Ruddlesden-Popper Ba2PbO4 [I4/mmm]
functional: r2SCAN
pressure coefficient of the band gap dE_g/dP: 29.8 meV/GPa
calculated dE_g/d ln V: -2.88 eV
calculated a_V (lowest direct gap): -5.29 eV
incompressibility K: 96.7 GPa

K2S [P63/mmc]
functional: r2SCAN+rVV10
pressure coefficient of the band gap dE_g/dP: 173 meV/GPa
calculated dE_g/d ln V: -3.84 eV
calculated a_V (lowest direct gap): -3.84 eV
incompressibility K: 22.2 GPa

CaMg₆NiO₈ [P4/mmm]
functional: r2SCAN+U
pressure coefficient of the band gap dE_g/dP: 6.9 meV/GPa
calculated dE_g/d ln V: -1.10 eV
relative change in magnetic moment per unit volumetric strain, (dM/M)/(dV/V): 0.05
incompressibility K: 159 GPa

2H-molybdenum diselenide
functional: r2SCAN+rVV10
pressure coefficient of the band gap dE_g/dP: -108 meV/GPa
calculated dE_g/d ln V: 3.62 eV
calculated a_V (lowest direct gap): -0.50 eV
incompressibility K: 33.6 GPa
measured: bulk modulus 45.7 GPa (2H, high-pressure X-ray diffraction)

technetium dibromide (TcBr₂) [C2/m]
functional: r2SCAN+rVV10
pressure coefficient of the band gap dE_g/dP: 6.7 meV/GPa
calculated dE_g/d ln V: -0.11 eV
calculated a_V (lowest direct gap): 1.16 eV
incompressibility K: 16.9 GPa

CaLa₂PdO₆ [P2₁/c]
functional: r2SCAN
pressure coefficient of the band gap dE_g/dP: 22.7 meV/GPa
calculated dE_g/d ln V: -3.33 eV
calculated a_V (lowest direct gap): -3.43 eV
incompressibility K: 147 GPa

CoVAsO₆ [P3̄1c]
functional: r2SCAN+U
pressure coefficient of the band gap dE_g/dP: -19.4 meV/GPa
calculated dE_g/d ln V: 2.88 eV
calculated a_V (lowest direct gap): 3.48 eV
relative change in magnetic moment per unit volumetric strain, (dM/M)/(dV/V): 0.06
incompressibility K: 148 GPa

RbMoCl₆ [Cm]
functional: r2SCAN+U+rVV10
pressure coefficient of the band gap dE_g/dP: -52.5 meV/GPa
calculated dE_g/d ln V: 0.68 eV
calculated a_V (lowest direct gap): 0.58 eV
relative change in magnetic moment per unit volumetric strain, (dM/M)/(dV/V): 0.07
incompressibility K: 13.0 GPa

cesium manganate (Cs₂MnO₄) [Pnma]
functional: r2SCAN+U
pressure coefficient of the band gap dE_g/dP: -16.6 meV/GPa
calculated dE_g/d ln V: 0.43 eV
calculated a_V (lowest direct gap): 0.43 eV
relative change in magnetic moment per unit volumetric strain, (dM/M)/(dV/V): 0.09
incompressibility K: 25.6 GPa

SrCaHf2O6 [Imm2]
functional: r2SCAN
pressure coefficient of the band gap dE_g/dP: 6.8 meV/GPa
calculated dE_g/d ln V: -1.16 eV
calculated a_V (lowest direct gap): -1.16 eV
incompressibility K: 170 GPa

C₁₂H₃₃F₁₂N₆NaO₁₂Si₂ [P1̄]
functional: r2SCAN+rVV10
pressure coefficient of the band gap dE_g/dP: -51.5 meV/GPa
calculated dE_g/d ln V: 1.41 eV
calculated a_V (lowest direct gap): 1.63 eV
incompressibility K: 27.3 GPa

SrBiIn₂O₆ [R3]
functional: r2SCAN
pressure coefficient of the band gap dE_g/dP: 2.8 meV/GPa
calculated dE_g/d ln V: -0.34 eV
calculated a_V (lowest direct gap): -0.39 eV
relative change in magnetic moment per unit volumetric strain, (dM/M)/(dV/V): 0.22
incompressibility K: 122 GPa

AgVTeO6 [P-31c]
functional: r2SCAN
pressure coefficient of the band gap dE_g/dP: -47.2 meV/GPa
calculated dE_g/d ln V: 3.09 eV
calculated a_V (lowest direct gap): 2.37 eV
incompressibility K: 65.5 GPa

KLiSO4 [P31c]
functional: r2SCAN
pressure coefficient of the band gap dE_g/dP: 85.9 meV/GPa
calculated dE_g/d ln V: -3.39 eV
calculated a_V (lowest direct gap): -3.39 eV
incompressibility K: 39.5 GPa

Ca5TaN5 [Pbcm]
functional: r2SCAN
pressure coefficient of the band gap dE_g/dP: 16.1 meV/GPa
calculated dE_g/d ln V: -1.50 eV
calculated a_V (lowest direct gap): -1.13 eV
incompressibility K: 93.3 GPa

LiMnO(AsO4) [P-1]
functional: r2SCAN+U
pressure coefficient of the band gap dE_g/dP: 41.6 meV/GPa
calculated dE_g/d ln V: -3.80 eV
calculated a_V (lowest direct gap): -3.33 eV
relative change in magnetic moment per unit volumetric strain, (dM/M)/(dV/V): 0.24
incompressibility K: 91.2 GPa

YAu₂(SO₄)₄ [C2/m]
functional: r2SCAN
pressure coefficient of the band gap dE_g/dP: -1.8 meV/GPa
calculated dE_g/d ln V: 0.07 eV
calculated a_V (lowest direct gap): 0.20 eV
incompressibility K: 37.6 GPa

C₂H₃F₂NO [P2₁/c]
functional: r2SCAN+rVV10
pressure coefficient of the band gap dE_g/dP: -27.4 meV/GPa
calculated dE_g/d ln V: 0.48 eV
calculated a_V (lowest direct gap): 0.10 eV
incompressibility K: 17.7 GPa

MgGe2O5 [P-1]
functional: r2SCAN
pressure coefficient of the band gap dE_g/dP: 48.1 meV/GPa
calculated dE_g/d ln V: -6.92 eV
calculated a_V (lowest direct gap): -7.27 eV
incompressibility K: 144 GPa

Cs₂PbNb₆Cl₁₈ [R3̄]
functional: r2SCAN+rVV10
pressure coefficient of the band gap dE_g/dP: -4.5 meV/GPa
calculated dE_g/d ln V: 0.12 eV
calculated a_V (lowest direct gap): -0.18 eV
incompressibility K: 26.8 GPa

Ba₂MnNbO₆ [C2/c]
functional: r2SCAN+U
pressure coefficient of the band gap dE_g/dP: -25.1 meV/GPa
calculated dE_g/d ln V: 3.56 eV
calculated a_V (lowest direct gap): 3.56 eV
relative change in magnetic moment per unit volumetric strain, (dM/M)/(dV/V): 0.28
incompressibility K: 142 GPa

LaGaOS2 [Pca21]
functional: r2SCAN
pressure coefficient of the band gap dE_g/dP: -79.4 meV/GPa
calculated dE_g/d ln V: 4.78 eV
calculated a_V (lowest direct gap): 4.78 eV
incompressibility K: 60.1 GPa

RbC₂N₇O₆ [P1̄]
functional: r2SCAN
pressure coefficient of the band gap dE_g/dP: -151 meV/GPa
calculated dE_g/d ln V: 1.60 eV
calculated a_V (lowest direct gap): 2.00 eV
incompressibility K: 10.6 GPa

EuZrS₃ [Pnma]
functional: r2SCAN
pressure coefficient of the band gap dE_g/dP: 3.1 meV/GPa
calculated dE_g/d ln V: -0.23 eV
calculated a_V (lowest direct gap): -0.23 eV
relative change in magnetic moment per unit volumetric strain, (dM/M)/(dV/V): 0.04
incompressibility K: 73.1 GPa